Simulation summary

When GeSe2 (P21/c) is measured, the band gap is 2.5 eV (crystalline). Within HSE06, GeSe2 (Fdd2) is found to have a calculated Eg (direct) of 2.585 eV. Within PBEsol, a sheet of molybdenum(IV) selenide is found to have a calculated Eg (direct) of 1.584 eV. cubic Pt1 Si1 Ti1 (F4̄3m, No. 216) was studied in GW (G₀W₀@PBE), where its calculated Eg (direct) equals 2.314 eV. CdSnF6 (R-3) was studied in GLLB-SC, where its calculated Eg (direct) equals 7.267 eV. Within HSE06@PBE, cubic La1 Mg1 Mo1 O6 Tl1 (F4̄3m, No. 216) (in the KMgLaMoO₆ lattice) is found to have a calculated Eg (direct) of 2.846 eV. In experiments on Cd0.5Zn0.5S0.5Se0.5 (wurtzite, P63mc), the band gap is 2.43 eV (film, 300 K, optical transmission). Within HSE06@PBE, monoclinic Cd1 S1 Se1 Zn1 (Cm, No. 8) (under biaxial strain of -1.5% in the (010) plane) is found to have a calculated Eg (direct) of 2.049 eV. Within HSE06@PBE, a sheet of diantimony tritelluride is found to have a calculated Eg (direct) of 1.261 eV. orthorhombic Ba1 O6 Pb1 Zr2 (Amm2, No. 38) ((001)-plane biaxial strain: +2.4%, cell clamped out of plane) was studied in HSE06@PBE, where its calculated Eg (direct) equals 4.881 eV. Experiment gives Mg1 O3 Zn2 (alloy, P63mc) a band gap of 3.99 eV (film, optical transmission). Within PBEsol, monoclinic Mg1 O3 Zn2 (C2/m, No. 12) (under biaxial strain of +0.75% in the (001) plane) is found to have a calculated Eg (direct) of 1.487 eV. orthorhombic Al2 Ga1 P2 Sb1 (Imm2, No. 44) was studied in r2SCAN, where its calculated Eg (direct) equals 1.076 eV. Within HSE06, trigonal Ge1 Se1 Sn2 Te2 (P3̄m1, No. 164) is found to have a calculated Eg (direct) of 0.267 eV. Within PBEsol, orthorhombic ordered CdS₀.₅Se₀.₅ (Pmn2₁, No. 31) is found to have a calculated Eg (direct) of 0.688 eV. As measured, unstrained ScNbO4 (monoclinic wolframite-type, P2/c) has a band gap of 4.8 eV (powder, UV-vis diffuse reflectance). monoclinic wolframite scandium orthoniobate (under biaxial strain of +2% in the (001) plane) was studied in GW (G₀W₀@PBE), where its calculated Eg (direct) equals 5.185 eV. Within GLLB-SC, monoclinic Mg5 O6 Zn1 (C2/m, No. 12) (under biaxial strain of -3% in the (001) plane) is found to have a calculated Eg (direct) of 6.650 eV. A sheet of MoS2 (on the lattice of TaS2) was studied in PBE, where its calculated Eg (direct) equals 1.227 eV. tetragonal ordered Ge₀.₂₅Si₀.₇₅ (P4̄m2, No. 115) was studied in GW (G₀W₀@LDA), where its calculated Eg (direct) equals 1.155 eV. Experimentally, Ta2O5 (Amm2) at ambient pressure has a band gap of 4.0 eV (powder, diffuse reflectance). tetragonal ditantalum pentoxide (I4/mmm, No. 139) (at 1.5 GPa) was studied in HSE06@PBE, where its calculated Eg (direct) equals 3.467 eV. rhombohedral Cd1 Cs2 O6 S2 (R3̄m, No. 166) was studied in HSE06@PBE, where its calculated Eg (direct) equals 5.187 eV. Experimentally, MgSiN2 (Pna21) has a smallest direct gap of 6.35 eV (film, optical transmittance). trigonal magnesium silicon nitride (P3m1, No. 156) (in the MgGeN₂ lattice) was studied in HSE06, where its calculated Eg (direct) equals 2.265 eV. trigonal ordered WSe₀.₇₅Te₁.₂₅ (P3m1, No. 156) (under biaxial strain of +1.6% in the (0001) plane) was studied in PBE, where its calculated Eg (direct) equals 0.698 eV. When Cd0.75Hg0.25Te (alloy, F-43m) is measured, the optical gap is 1.03 eV (film, electrodeposited, annealed at 300 C, optical absorption). monoclinic ordered Cd₀.₇₅Hg₀.₂₅Te (Cm, No. 8) was studied in PBEsol, where its calculated Eg (direct) equals 0.228 eV. In the lab, AlN (F-43m) shows a smallest direct gap of 5.93 eV (film, spectroscopic ellipsometry). Within GW (G₀W₀@PBE), rock-salt aluminium nitride is found to have a calculated Eg (direct) of 7.301 eV. Within HSE06, rhombohedral In1 Sb1 Se2 Te1 (R3m, No. 160) (in the BiSbSe₂Te lattice) is found to have a calculated Eg (direct) of 1.293 eV. Within PBE0@PBE, monoclinic ordered Zn₀.₂₅Cd₀.₇₅S (Cm, No. 8) is found to have a calculated Eg (direct) of 3.013 eV.